DFT results

r2SCAN+D3(BJ) predicts that ordered Ge0.5Si0.5C in P-6m2, hexagonal (-3% uniaxial strain along [1-100]) has an energy relative to the unstrained cell of 19.57 meV/atom and a uniaxial stress, positive in tension of -13.42 GPa.
DFT (PBEsol) gives FeSi-type OsSi in P213 a density of 13.54 g/cm³, a mean distance to the nearest neighbour of 2.380 Å, a lattice constant a of 4.749 Å and a mean distance from the Os site to its 13 nearest neighbours of 2.718 Å. Experimentally, OsSi (P213) has a density of 13.71 g/cm³ (FeSi type) and a = 4.727 Å (experimental value quoted from Göransson et al.).
DFT (PBE) predicts that c-BP (-2.4% uniaxial strain along [111]) has a volume of 12 Å³ per atom. In the lab, unstrained BP (F-43m) shows a volume of 11.77 Å³/atom (diffraction).
HSE06 hybrid DFT predicts that NaCl-type CaTe (-2% biaxial strain in the (111) plane) has a calculated smallest direct gap of 3.333 eV.
rSCAN gives hexagonal diamond Si in P6_3/mmc, hexagonal (remark: doubtful: it includes the strain energy of another functional's geometry) an energy relative to the diamond structure of 13.42 meV/atom.
DFT (PBEsol) gives CdTe (at 4.5 GPa) (remark: without LO-TO splitting) a top optical phonon of 166 cm⁻¹. As measured, CdTe (F-43m) at ambient pressure has a highest zone-centre phonon of 141 cm⁻¹ (Raman scattering).
EAM (force field) predicts that Ag2CuTi in P3m1 has an elastic constant C44 of 29.50 GPa, a Poisson's ratio (Hill average) of 0.359, a longitudinal speed of sound in a polycrystal of 4.281 km/s, a transverse speed of sound in a polycrystal of 2.005 km/s and an elastic Debye temperature of 264.8 K.
SevenNet-0 (machine-learned potential) predicts that C2SiTi in R3m, rhombohedral (remark: doubtful: it relaxed to a cell whose proportions differ from the given one's by over 8%) has an elastic constant C11 of 220.7 GPa, an elastic constant C12 of 307.3 GPa, an elastic constant C13 of 125.7 GPa, an elastic constant C33 of 231.4 GPa and an elastic constant C44 of -674.7 GPa.
LAK gives α-Mg (at 0.5 GPa) (remark: doubtful) a density of states within about 0.2 eV of the Fermi level of 0.312 states/eV per atom.
DFT (PBE) predicts that rhombohedral Al4C3 has a hole mass (harmonic mean over directions) of 0.712 m_e.
PET-OMat-S (machine-learned potential) predicts that Na2Te in Fm-3m, cubic (-1.6% uniaxial strain along [110]) has an energy relative to the unstrained cell of 0.633 meV/atom and a uniaxial stress, positive in tension of -0.404 GPa.
MACE-MPA-0 (machine-learned potential) gives BInTi2 in P6_3/mmc, hexagonal a volume of 16 Å³ per atom.
DFT (PBE) predicts that AlAs2Ga2P in I-4m2, tetragonal (remark: without LO-TO splitting) has a top optical phonon of 378 cm⁻¹.
MACE-MPA-0 (machine-learned potential) predicts that MgO (+3% shear strain between [110] and [001]) has an energy relative to the unstrained cell of 3.682 meV/atom and a shear stress of 4.081 GPa.
DFT (PBEsol) gives FK in Fm-3m, cubic a volume of 19 Å³ per atom. As measured, FK (Fm-3m) has a volume of 19.11 Å³/atom (diffraction).
GW (G₀W₀@PBE) predicts that rock-salt BrCs has a calculated smallest direct gap of 6.895 eV. In experiments on BrCs (Pm-3m), the band gap is 7.18 eV.